PBE gives Cr2NiP [I-4] a magnetic moment per atom of 0.00 μB per atom.
PET-MAD-S 1.6+D3(BJ) (machine-learned potential) predicts that karrooite (MgTi2O5) [Cmcm] (+1% biaxial strain in the (001) plane) has an atomic volume of 11.4 Å³/atom. In the lab, unstrained MgTi2O5 (Cmcm) shows a volume of 11.37 Å³/atom (diffraction).
r2SCAN+rVV10 gives rhombohedral Li<sub>4</sub>CoAuIn<sub>2</sub> [R3m] (remark: doubtful: it includes the strain energy of another functional's geometry) a ΔE<sub>f</sub> of -0.25 eV atom⁻¹.
PET-OMat-S (machine-learned potential) gives tetragonal Cu<sub>2</sub>Co<sub>2</sub>PAs [P4mm] a frequency of the lowest Γ-point optical mode (negative values denote imaginary frequencies) of 62.43 cm-1.